Simulation summary

strontium lutetium cobalt germanide SrLuCo4Ge4 in #65; GGA-PBEsol; formation energy per atom -0.52 eV per atom
In4PAsSb2 in #25, pressure: 3 GPa; r²SCAN; calculated smallest valence-to-conduction band gap at the same k-point 0.308 eV
WMoSiGe3 in #8; GGA-PBEsol; formation energy per atom -0.22 eV per atom
VIrGe in F-43m; r²SCAN; theoretical density 10.77 g/cm^3; mean distance to the closest neighbouring atom 2.510 angstrom; unit-cell parameter a 5.797 angstrom; average nearest-neighbor distance at the 8-coordinate Ir site 2.510 angstrom
intermetallic W3Ta4Mo5 in #44; GGA-PBEsol; bulk modulus 268 GPa
intermetallic FeCo4Al3 in #123; r²SCAN; cell volume per atom 11.4 Å³/atom
NaHgSb in P4/nmm; PET-OMat-S (machine-learned potential); lowest ω_opt(Γ) (< 0 if imaginary) 37.84 cm^-1
Zr3GeO8 in #215; MVS (remark: doubtful); m_h* (harmonic average over directions) 2.866 m0
silver silicide Ag2Si in #129; HSE; cell volume per atom 17.5 Å³/atom
high-pressure delta-vanadium(V) oxide, [001]–[010] shear strain: +4.5%; DD-PBE0; calculated smallest valence-to-conduction band gap at the same k-point 2.571 eV [experiment: unstrained V2O5 (Pmmn): smallest direct gap 2.3 eV (powder, diffuse reflectance)]
CuPt-ordered GaAlAs2, (0001)-plane biaxial strain: -1.5%; r²SCAN; ε_zz (z normal to the (0001) plane) 0.699 %
In5As3Sb2 in #160; GGA-PBEsol; formation energy per atom -0.12 eV per atom
Ag2AlGaS4 in I-4; r²SCAN (remark: without LO-TO splitting); top zone-centre optical mode 433 cm^-1
wurtzite beryllium sulfide in #186; r2SCAN+rVV10; cell volume per atom 14.4 Å³/atom
Mo2RhAl in Pmmm; PBEsol+SOC; density of electronic states g(E) within roughly 0.2 eV on either side of the Fermi level 0.584 states/eV per atom; average Fermi velocity 4.244 10⁵ m/s
palladium silicide Pd3Si in #12; BEEF-vdW; formation energy per atom -0.50 eV per atom [experiment: Pd3Si (Pnma): formation enthalpy -253 kJ/mol (298 K)]
ScRuCo2C in P4/mmm, -1% biaxial strain in the (001) plane; optB88-vdW; density of electronic states g(E) within roughly 0.2 eV on either side of the Fermi level 0.436 states/eV per atom; spin polarization near the Fermi level -40.18 %; highest spin magnetic moment among all atomic sites 0.517 Bohr magnetons; elastic strain energy 3.573 meV per atom; mean in-plane stress σ_∥ (positive = tensile) -4.822 GPa
intermetallic TaNbWRu in #99; r2SCAN+SOC; cell volume per atom 16.3 Å³/atom
Ba2Sr2P2O in #139, (001)-plane biaxial strain: +2%; HSE; lowest ω_opt(Γ) (< 0 if imaginary) 44.90 cm^-1
intermetallic PtIn6 in #123; GGA-PBEsol; lowest ω_opt(Γ) (< 0 if imaginary) 16.84 cm^-1
tantalum niobium silicide Ta2NbSi in #40, (010)-plane biaxial strain: +1%; HSE; cell volume per atom 16.7 Å³/atom
intermetallic MgTaAu2 in #123; mBEEF; density of electronic states g(E) within roughly 0.2 eV on either side of the Fermi level 0.542 states/eV per atom; average Fermi velocity 6.824 10⁵ m/s
In2Al2N3Sb in #25; r2SCAN+rVV10+SOC; formation energy per atom -0.49 eV per atom
Sc3Te2Se in #164, ε_[0001] = -1.5%, uniaxial; r²SCAN; cell volume per atom 23.6 Å³/atom
BaVPO6 in #149, at the lattice parameters of BaVAsO6; B3PW91; calculated electronic band gap 2.99 eV
Ta2Nb2AsN3 in #25; GGA-PBEsol; cell volume per atom 12.2 Å³/atom
calcium copper oxide CaCuO2 in #123, under biaxial strain of +3% in the (100) plane, other dimensions fixed; r²SCAN; density of electronic states g(E) within roughly 0.2 eV on either side of the Fermi level 0.178 states/eV per atom; average Fermi velocity 6.694 10⁵ m/s; elastic strain energy 17.64 meV per atom; mean in-plane stress σ_∥ (positive = tensile) 7.466 GPa
scandium aluminum indium oxide Sc2AlInO6 in #14; HSE; cell volume per atom 10.5 Å³/atom
Ba4SbP in #63; HSE (remark: doubtful: the cell and its end members may not have kept one structure); alloy formation enthalpy from the I4/mmm parent compounds Ba2Sb and Ba2P 26.71 meV per atom
iron gallium sulfide Fe2Ga2S5 in #164, ε_[11-20] = +2.4%, uniaxial; DFT-LDA (remark: not the ground state); net spin moment 0.82 μ_B/atom
Al5AsSb4 in #160; GGA-PBEsol; bulk modulus 56 GPa
Hg2ZnSeTe2 in #119; PET-MAD-S 1.6 (machine-learned potential); formation energy per atom -0.35 eV per atom